| Compound | Symmetry | System | Theory | Computed band gap [eV] | measured |
|---|---|---|---|---|---|
| trigonal Cd5ZnO6 | P-3m1 | +4.5% biaxial (0001) strain at constant perpendicular cell length | PBEsol | 0.0 | Cd5ZnO6 (alloy, Fm-3m): band gap = 1.09 eV (film, ARPES) |